First-principles data

Compound; Symmetry; System; Method; Remark; Computed band gap [eV]; observed
LiInO2 (lithium indium oxide); I41/amd; start: r²SCAN; GW (G₀W₀@r²SCAN); -; 3.92; band gap = 4.0 eV (tetragonal, powder, UV-vis diffuse reflectance)
Li2NiMnO4 (lithium nickel manganese oxide); P2/c; -; r²SCAN+U; -; 1.94; -
Li2NiFe3F12 (lithium nickel iron fluoride); P2; -; HSE06 hybrid DFT; -; 1.44; -
KMoBr4 (potassium molybdenum bromide); Cmcm; -; r²SCAN+rVV10; -; 1.04; -
Bi2O2S; I4/mmm; -; HSE06+D3; -; 1.52; -
intermetallic Cs2HgSn; Cmcm; -; HSE06 hybrid DFT; -; 0.70; -
CaZn2P2 (calcium zinc phosphide); P-3m1; -; HSE06 with spin-orbit coupling; -; 1.50; -
(C12H8Cl)Cl; P-1; -; HSE06+D3; -; 3.35; -
Se8IBr; P1; -; optB86b-vdW; -; 0.77; -
Ba2LiAsTe; P63/mmc; -; G0W0 with spin-orbit coupling; -; 2.14; -
LiIrB (lithium iridium boride); P63/mmc; spin-restricted; r2SCAN meta-GGA; -; 0.00; -
KCr3S5 (potassium chromium sulfide); C2/m; -; DFT (PBE); -; 0.57; -
TlPt2S3 (thallium platinum sulfide); P-3m1; -; GW (G₀W₀@r²SCAN); -; 1.30; -
ArCsZnCl3; P-1; -; r2SCAN meta-GGA; -; 5.20; -
RbOH·H2O; Cmc21; -; r²SCAN+rVV10; -; 5.05; -
SrLu2O4; Cmcm; -; HSE06 hybrid DFT; -; 4.70; -
Li2CoF4 (lithium cobalt fluoride); Imma; -; r²SCAN+U; -; 3.80; -
BaThO3; Imma; -; r²SCANh; -; 5.02; -
Cs2S2 (cesium sulfide); P-62m; -; HSE06 hybrid DFT; -; 2.60; -
KLuHgF6 (potassium lutetium mercury fluoride); P-6; -; r2SCAN meta-GGA; -; 3.80; -
Na2AgPbF8 (sodium silver lead fluoride); P4; -; r2SCAN meta-GGA; -; 1.18; -
ilmenite-type MgGeO3; R-3; -; PBE0; -; 6.74; MgGeO3 (Pbca): optical gap = 5.68 eV (polycrystal, 295 K, diffuse reflectance)
NaVCl3; Cmcm; -; r2SCAN meta-GGA; -; 2.55; -
rucklidgeite (PbBi2Te4); R-3m; -; HSE06 hybrid DFT; -; 0.79; band gap = 0.23 eV (an indirect gap, at 17 K, by angle-resolved photoemission, on a single crystal)
KBS2O8; P-4; -; HSE06 hybrid DFT; -; 7.64; -
intermetallic VNi8; I4/mmm; -; r²SCAN+rVV10; -; 0.00; -
intermetallic Ca3Co4Ga4; I-43m; -; r2SCAN meta-GGA; -; 0.00; -
NaDyTi2O6 (sodium dysprosium titanium oxide); Imm2; -; HSE06 hybrid DFT; 4f levels left out; 3.89; -
MgHfO3; R3c; -; PBE0; -; 7.65; -
intermetallic ScBe; Pm-3m; -; r2SCAN meta-GGA; -; 0.00; -
CaZn2N2; P-3m1; -; DD-RSH-CAM with spin-orbit coupling; -; 2.06; band gap = 1.9 eV (crystalline CaZn2N2, powder, 300 K, optical absorption)
AgMnF4 (silver manganese fluoride); P21/c; -; DFT (PBE); -; 1.05; -